Computed values

Task: estimate the PBEsol result for the (11-20) facet of GeSi3 [P3m1] (H-terminated 3.9 Å slab).
Answer: ionization energy 5.6 eV

Q: What does PBEsol give for ZrHf2CN2 [P-3m1]?
A: The DOS within ~0.4 eV of E_F is 0.286 states/eV per atom.

Q: What does PBE give for the (100) surface of Ti3Ta2NbC6 [C2/m] (9.3 Å film)?
A: The DOS within ~0.2 eV of E_F is 0.438 states/eV per atom.

Task: estimate the PBE result for a neutral lattice vacancy (VNb) in bcc niobium (32-atom simulation cell) (remark: doubtful).
Answer: DOS within ~0.4 eV of E_F 1.276 states/eV per atom

Q: What does PBE give for Si6BiGe5 [P1] (closely spaced dopants) (remark: doubtful: it includes the strain energy of another functional's geometry)?
A: The pair binding energy (negative = bound) is 0.074 eV.

Q: What does LDA give for Pt2STe [R3m]?
A: The ΔE_f is -0.3 eV per atom.

Task: estimate the LDA result for ZrHfSi2Se2 [Imma] (remark: doubtful: it includes the strain energy of another functional's geometry).
Answer: ΔE_f -1.1 eV per atom

Task: estimate the SevenNet-l3i5+D3(BJ) (machine-learned potential) result for Hf3ZrN4Cl4 [Cm].
Answer: VRH shear modulus G 27.00 GPa, VRH Young's modulus 70.21 GPa and Poisson's ratio from the Hill-averaged bulk and shear moduli 0.300

Task: estimate the PBE result for a neutral oxygen self-interstitial (O_i) in zinc tungstate [P2/c] (24-atom simulation cell).
Answer: calculated largest E_g near the Fermi energy 2.414 eV and calculated energy of the lowest unoccupied state relative to the highest occupied state 2.414 eV

Q: What does PBE give for lithium-site sodium (NaLi) (site 1 of 2) in NbTaLi2O6 [R3] (on 1 of 8 sublattice sites)?
A: The calculated largest E_g near the Fermi energy is 3.468 eV and the calculated energy of the lowest unoccupied state relative to the highest occupied state is 3.468 eV.

Q: What does r²SCAN give for the (010) facet of sodium plumbite [P212121] (10.1 Å thick layer) (remark: doubtful: it includes the strain energy of another functional's geometry)?
A: The specific surface energy is 0.8 J/m2.

Q: What does PBE give for the (100) facet of rutile germania (9.0 Å thick layer)?
A: The calculated energy band gap is 1.9 eV.
When bulk GeO2 (rutile, P42/mnm) is measured, the band gap is 4.68 eV (10 K, optical absorption).

Task: estimate the PBE result for FeCo3B2 [Fmm2].
Answer: net magnetic moment μ 0.9 μ_B/atom

Task: estimate the LDA result for a neutral vacancy on the zirconium sublattice (VZr) (site 3 of 3) in Zr3Hf3N4O6 [Cm] (32 atoms per supercell, pure elements as reference) (remark: doubtful: it includes the strain energy of another functional's geometry).
Answer: defect formation energy 13.9 eV

Task: estimate the HSE06 result for a 2D form of bismuth telluride [R-3m] (number of layers: 1).
Answer: calculated energy band gap 1.5 eV
When Bi2Te3 (rhombohedral tetradymite, R-3m) is measured, the band gap is 0.14 eV (film, 10 layers, 300 K, ARPES).

Task: estimate the PBE result for a sheet of SnGeTe2Se2.
Answer: work function 5.2 eV

Q: What does LDA give for Ge7Si5 [Cm] (remark: doubtful: it includes the strain energy of another functional's geometry)?
A: The ΔE_f is 0.0 eV per atom.

Task: estimate the LDA result for a 2D form of TiSSe [P3m1] (number of layers: 1) (remark: doubtful: it includes the strain energy of another functional's geometry).
Answer: ΔE_f -1.3 eV per atom

Task: estimate the PET-MAD-S 1.6 (machine-learned potential) result for strontium-site bismuth (BiSr) in GaSrGeH [P3m1] (on 1 of 9 sublattice sites).
Answer: energy of substitution 4.3 eV

Q: What does HSE06@PBE give for the (001) facet of CdSb-type zinc monoantimonide (4.0 Å thick layer)?
A: The ionization energy is 4.8 eV.

Q: What does r²SCAN give for a thin film exposing the (110) face of CuPtHf2 (approximately 9 Å thick, with Zn on the outermost Cu sites)?
A: The work function is 4.3 eV.

Task: estimate the PBE result for CoNi2Si6 [Immm].
Answer: ΔE_f -0.4 eV per atom

Q: What does HSE06@PBE give for GeSi4 [Cm]?
A: The calculated largest E_g near the Fermi energy is 1.103 eV and the calculated energy of the lowest unoccupied state relative to the highest occupied state is 1.103 eV.
When Si0.8Ge0.2 (alloy, amorphous) is measured, the optical gap is 1.62 eV (film, hydrogenated (a-Si1-xGex:H), glow discharge).

Q: What does r²SCAN give for a neutral vacancy on the magnesium sublattice (VMg) in magnesiochromite (magnesium chromite) (28-atom simulation cell) (remark: not the ground state)?
A: The mean outward NN displacement Δr around the defect is 0.135 Å and the maximum host-atom displacement is 0.135 Å.